Simulation summary

With r2SCAN+D4, we obtain for C14 YOs2 [P63/mmc] a V/N of 17.8 Å^3/atom. With revPBE, we obtain for Cr2MgO4 [Cmcm] a unit-cell edge length a of 2.881 angstrom, a b-axis length of 9.615 angstrom and a c lattice constant of 9.822 angstrom. Experimentally, it has a = 2.851, b = 9.489, c = 9.679 Å (powder, X-ray diffraction, on the paper's own axes). Calculations on NaAsSe2 [Pbca] with GGA-PBEsol yield a V/N of 25.6 Å^3/atom. In experiments on it, the volume is 26.13 Å³/atom (diffraction). Calculations on AlB2-type B2Ta [P6/mmm] with RPBE yield a C33 of 424 GPa, a C44 of 198 GPa and a C66 of 218 GPa.